[DFT (PBE)] BaSrTi2O6 in Pmm2: theoretical density = 5.367 g/cm³, average nearest-neighbor distance ⟨dNN⟩ = 2.079 Å, unit-cell parameter a = 3.965 Å, cell length b = 7.927 Å, average distance from the Sr site to its 4 nearest neighbors = 2.695 Å
[EAM (force field)] CoPtNi₆ in P4/mmm: bulk elastic modulus = 194 GPa
[r2SCAN+rVV10] ordered Ga₀.₅Al₀.₅P in P4̄m2: bulk elastic modulus = 91 GPa
[GFN1-xTB (tight binding)] Ti2AlO4 in Fd-3m, at 9 GPa: average volume per atom = 8.9 Å3/atom
[optB88-vdW] ordered Si₀.₅Sn₀.₅ in P6₃mc: lowest optical-branch frequency at the BZ center (negative for an imaginary mode) = 38.80 cm⁻¹
[HSE06@PBE] Li₂NbBiO₆ in R3̄, +2.25% biaxial strain in the (0001) plane: theoretical minimum vertical band gap = 2.804 eV
[rev-vdW-DF2] Cd2AsPTe6 in Cm, -0.75% uniaxial strain along [010]: average volume per atom = 32.7 Å3/atom
[PET-OMAD-S (machine-learned potential)] InGaB2N4 in P3m1: lowest optical-branch frequency at the BZ center (negative for an imaginary mode) = 86.68 cm⁻¹
[DFT (PBEsol)] GaAl2As3 in P3m1, -1.6% uniaxial strain along [1-100] (remark: doubtful): ε(0) = 12.8
[HSE06@PBE] zinc-blende CdS in F-43m: theoretical band-gap energy = 1.90 eV [lab value: band gap = 2.4 eV (zincblende, 300 K, direct)]
[DFT (PBE)] TiAs in P63/mmc, -0.5% uniaxial strain along [1-100]: electronic density of states near the Fermi level (within about 0.2 eV) = 0.466 states/eV per atom, strain energy per atom = 0.183 meV atom⁻¹, stress along the uniaxial loading direction (positive for tension) = -0.638 GPa
[DFT (PBEsol)] RuCo₃ in R3̄m (remark: doubtful): net magnetization = 1.04 μB/atom
[HSE06@PBE] CsRbLi₄Cl₆ in C2/m, +1% biaxial strain in the (001) plane: theoretical minimum vertical band gap = 6.364 eV
[DFT (PBE)] BaMgC₂O₆ in R3̄m, +2.25% biaxial strain in the (10-10) plane, other dimensions held: harmonic mean of the directional hole effective masses = 1.943 m_e, strain energy per atom = 5.428 meV atom⁻¹, mean in-plane normal stress in the tension-positive convention = 3.281 GPa
[r2SCAN meta-GGA] CoRu₂ in Fm3̄m: electronic density of states near the Fermi level (within about 0.2 eV) = 1.177 states/eV per atom, mean Fermi velocity ⟨vF⟩ = 3.496 10⁵ m/s, spin polarization near the Fermi level = -9.46 %, maximum spin magnetic moment on a single atom = 1.396 Bohr magnetons
[DFT (PBE)] GaI₃O₉ in P6₃, +2.4% biaxial strain in the (0001) plane: theoretical band-gap energy = 3.37 eV [lab value: unstrained GaI3O9 (P63): optical gap = 3.94 eV (at an unstated temperature, by optical measurement)]
[DFT (PBEsol)] Co₂Pd in P3̄m1, -1% biaxial strain in the (0001) plane: theoretical band-gap energy = 0.00 eV
[SevenNet-0+D3(BJ) (machine-learned potential)] ZrGeSi2O8 in I-4 (remark: without LO-TO splitting): maximum zone-center phonon frequency (no LO-TO splitting) = 886 cm⁻¹
[rigid-ion Morse (force field)] cubic BTO in Pm3̄m, -2.4% biaxial strain in the (001) plane, other dimensions held: lowest optical-branch frequency at the BZ center (negative for an imaginary mode) = 205.7 cm⁻¹
[RPBE] Cd₄Mg₄Te₇Se in P3m1: CBM effective mass = 0.13 m_e
[PET-MAD-S 1.6 (machine-learned potential)] In₆GaP₂As₅ in R3m: c44 = 23.86 GPa, polycrystalline Poisson's ratio ν (Hill average) = 0.300, hardness (Vickers, empirical estimate) = 4.102 GPa, polycrystalline longitudinal elastic wave velocity vl = 4.247 km s⁻¹, vt (polycrystal) = 2.268 km s⁻¹, Debye temperature from elastic constants = 251.9 K
[MACE-MPA-0 (machine-learned potential)] K₂MnPI in Ima2, +3% biaxial strain in the (100) plane, other dimensions held (remark: not the ground state): strain energy per atom = 7.728 meV atom⁻¹, mean in-plane normal stress in the tension-positive convention = 1.150 GPa
[MS2] PbMg₅S₃Se₃ in Cm: CBM effective mass = 0.96 m_e
[rev-vdW-DF2] PbGe in R-3m: average volume per atom = 27.5 Å3/atom